ZrRuCoAl [No. 216] by DFT-PBEsol -> heat of formation -0.62 eV atom⁻¹
cubic BaSnO3 by DFT-PBEsol -> ν_H 0.237, longitudinal wave speed c_L in a polycrystal 6.232 km s⁻¹, shear sound speed (polycrystalline) 3.659 km s⁻¹, θ_D^el 500.6 K; vs measured: Poisson's ratio 0.221 (polycrystal, 95% dense, ultrasonic pulse-echo), longitudinal speed of sound 6150 m/s (cubic, single crystal, 298 K), transverse speed of sound 3814 m/s (cubic, ceramic, about 95% dense, ultrasonic pulse-echo), Debye temperature 522 K (polycrystal, 95% dense, from elastic constants, ultrasonic pulse-echo sound speeds)
CaGe2Si2 [No. 194] by MS0 (remark: doubtful) -> density of states within about 0.2 eV of the Fermi energy 0.280 states/eV per atom
Au3AgNi2 [P4/mmm] by AM05 -> density of states within about 0.2 eV of the Fermi energy 1.115 states/eV per atom, DOS spin polarization near E_F -31.54 %, largest local spin magnetic moment μ_spin 0.153 μB
Rb2PdF2I2 [No. 25] by AM05 -> electron band mass 0.87 m0
SnSTe [No. 24], -1% [100] uniaxial strain by DFT-HSE06 -> calculated bandgap energy 1.88 eV
CoPd7 [No. 225] by DFT-HSE06 (remark: doubtful) -> density of states within about 0.2 eV of the Fermi energy 0.485 states/eV per atom
GeSbSe3 [No. 148] by r2SCAN+D3(BJ) -> mass per unit volume 5.345 g/cm³, mean distance to the closest neighbouring atom 2.478 Å, cell length a 6.771 Å, c 20.25 Å, average distance d_avg from Sb to the 6 nearest atoms 2.915 Å